First-principles data

Calculations on Al4FeHgSe8 [F-43m] (biaxially strained by +2.25% in the (001) plane) with PBEsol yield a net magnetic moment μ of 0.29 μB per atom. Calculations on B2 ZnNi (fixed NiMn cell) with r2SCAN yield a net magnetic moment μ of 0.10 μB per atom. Calculations on Ni3Li3OF7 [R3m] with r2SCAN yield a net magnetic moment μ of 0.43 μB per atom. Calculations on Cu3Pt3Co [Imm2] (biaxially strained by +0.75% in the (001) plane) with PBE yield a net magnetic moment μ of 0.32 μB per atom. With PBE+U, we obtain for Fe2Te3O8 [C2/c] a net magnetic moment μ of 0.00 μB per atom. With optB86b-vdW, we obtain for Ta2RuCo [P4/mmm] (remark: not the ground state) a net magnetic moment μ of 0.26 μB per atom. Calculations on Nb3Co3Ge2Si [P-62m] with r2SCAN (remark: doubtful) yield a net magnetic moment μ of 0.25 μB per atom. With HSE03, we obtain for Zn2Co3O8 [P63mc] a net magnetic moment μ of 0.23 μB per atom. With PBE, we obtain for CoZr5Sb3 [P63/mcm] a net magnetic moment μ of 0.00 μB per atom. Calculations on a 2D form of FeMnPBr with rSCAN yield a net magnetic moment μ of 1.08 μB per atom. Calculations on FeCo [Cmmm] (at a pressure of 6 GPa) with PBE yield a net magnetic moment μ of 2.17 μB per atom. Experiment gives FeCo (CuZn type, Pm-3m) at ambient pressure a saturation moment per atom of 2.35 μB (0 K, ordered state). With rev-vdW-DF2, we obtain for Ni3GeO4 [Cm] (uniaxially strained by -1% along [001]) a net magnetic moment μ of 0.47 μB per atom. With r2SCAN, we obtain for V2LaCaO6 [P21] a net magnetic moment μ of 0.03 μB per atom. With PBEsol, we obtain for CoMnB2 [I-4m2] a net magnetic moment μ of 0.35 μB per atom. Measurements on Co0.5Mn0.5B (alloy, Pnma) find a saturation moment per atom of 0.4245 μB (VSM). With LAK, we obtain for KEuHfMoO6 [F-43m] a net magnetic moment μ of 0.80 μB per atom. Calculations on MnBi2Se2Te2 [R3m] (-1% biaxial strain in the (0001) plane) with rev-vdW-DF2 yield a net magnetic moment μ of 0.71 μB per atom.